Computed values

copper metasilicate (CuSiO₃) (space group Pmma)
functional: DD-RSH-CAM
remark: not the ground state; doubtful
theoretical largest eigenvalue gap in the neighborhood of the Fermi level: 6.948 eV
experimental value: CuSiO3 (dehydrated dioptase, R-3): band gap = 3.52 eV (powder, 300 K, UV-VIS reflectance)

ordered Hf₀.₂₅Zr₀.₂₅Ti₀.₅Se₂, two-dimensional crystal
functional: DFT (r2SCAN)
a-axis lattice constant: 7.372 Å
b-axis lattice constant: 12.77 Å
thickness t measured between outermost atomic centres: 3.111 Å

A15 Zr₃Au (space group Pm3̄n)
functional: hybrid DFT (HSE06)
DOS near E_F (about ±0.4 eV): 0.637 states/eV per atom

bismuth telluride (Bi₂Te₃) (space group R3m), two-dimensional crystal, number of layers: 3
functional: r2SCAN+D3(BJ)
energy of cleavage: 0.32 J/m^2

SrCuAs (space group I4₁md), neutral Cu monovacancy, 54-atom supercell, referenced to the pure elements
functional: PET-OMat-S (machine-learned potential)
defect formation energy: 0.26 eV

Li₂CdSiSe₄ (space group I4̄2m)
functional: rev-vdW-DF2
formation energy per atom: -0.81 eV/atom

BaCo₂F₆ (space group P3̄1m)
functional: PET-OMat-S (machine-learned potential)
minimum optical phonon frequency ω_min at the Γ point (imaginary modes negative): 69.47 cm⁻¹

Mg₄MnNi₇ (space group C222₁), middle pair
functional: hybrid DFT (HSE06)
DOS near E_F (about ±0.4 eV): 0.308 states/eV per atom
largest local magnetic moment (spin contribution): 3.909 μB

rock-salt ScN (space group Fm-3m), Lu substituting for Sc, 1 in 16
functional: r2SCAN+D3(BJ)-ATM
energy of substitution: 0.44 eV

(1 1 0)-oriented CoNi₅ surface (space group P4/mmm), 5.2 Å thick film
functional: hybrid DFT (HSE06)
remark: doubtful: the run may have ended in a false, metastable or unconverged electronic or spin state
magnetic moment: 1.09 μB/atom

D03 Fe₃Ga (space group Fm3̄m), Sn at the Ga position, with 25% tin
functional: rev-vdW-DF2+SOC
DOS near E_F (about ±0.4 eV): 0.995 states/eV per atom
total spin moment m_s of the cell: 24.83 μB
largest local magnetic moment (spin contribution): 2.482 μB
maximum absolute m_orb over all atomic sites: 0.085 μB

SrCuBi (space group P6̄m2), Te at the Bi position, 1-in-8 replacement
functional: hybrid DFT (HSE06)
DOS near E_F (about ±0.4 eV): 0.220 states/eV per atom

Sr2YSbO6 (space group P21/c), (010) surface, 8.8 Å film
functional: hybrid DFT (HSE06)
theoretical energy gap: 3.87 eV

(0 1 0)-oriented Mg₄La₂PtPd surface (space group Amm2), 4.3 Å thick film
functional: DFT (r2SCAN)
remark: doubtful
DOS near E_F (about ±0.2 eV): 0.548 states/eV per atom

TiRhCuAl (space group F4̄3m), neutral Al-on-Ti antisite defect, 32-atom supercell, referenced to the pure elements
functional: DFT (LDA)
remark: doubtful: it includes the strain energy of another functional's geometry
defect formation energy: 0.15 eV

RbMgCrF6 (space group P312), (11-20) surface, 7.8 Å film
functional: DFT (r2SCAN)
electron affinity (EA): 4.35 eV

(1 1 0)-oriented Tl₂ReCl₂Br₄ surface (space group C2/m), 11.5 Å thick film
functional: r2SCAN+rVV10
remark: not the ground state
surface energy γ: 0.17 J/m^2

(0 0 1)-oriented ordered Ge₀.₅Si₀.₅O₂ surface (space group P2₁/c), 9.4 Å thick film
functional: DFT (r2SCAN)
electron affinity (EA): 4.14 eV

(0 0 1)-oriented CaCu₂In surface (space group Pmma), 14.3 Å thick film
functional: DFT-PBEsol
work function φ: 3.57 eV

lithium metal (Li), (0001)-oriented film, t ≈ 15 Å, outermost Li atoms replaced with Mn
functional: DFT (LDA)
DOS near E_F (about ±0.2 eV): 0.783 states/eV per atom
spin polarisation of the electronic states near the Fermi level: -42.48 %
largest local magnetic moment (spin contribution): 3.739 μB

Sc₃TaNb₂C₆ (space group C2/m), neutral C monovacancy (site 2 of 2), supercell of 36 atoms
functional: DFT-PBEsol
DOS near E_F (about ±0.4 eV): 0.225 states/eV per atom

(1 0 0)-oriented CaPd₄In₂ surface (space group P4₂/mnm), 7.8 Å thick film
functional: DFT (r2SCAN)
surface energy γ: 1.18 J/m^2

Rh5Co7 (space group P3m1), Ag substituting for Rh (site 4 of 5), 6.67% Ag
functional: HISS
remark: doubtful: the run may have ended in a false, metastable or unconverged electronic or spin state
DOS near E_F (about ±0.4 eV): 0.371 states/eV per atom
spin polarisation of the electronic states near the Fermi level: -17.85 %
total spin moment m_s of the cell: 52.74 μB

TaNbVGe₂ (space group Pmc2₁)
functional: DFT (r2SCAN)
crystal density: 9.892 g/cm3
avg. NN distance r_NN: 2.569 Å
a-axis lattice constant: 3.428 Å
b-axis lattice constant: 6.707 Å
cell length c: 6.865 Å
mean Nb–neighbor distance (6 nearest neighbors): 2.679 Å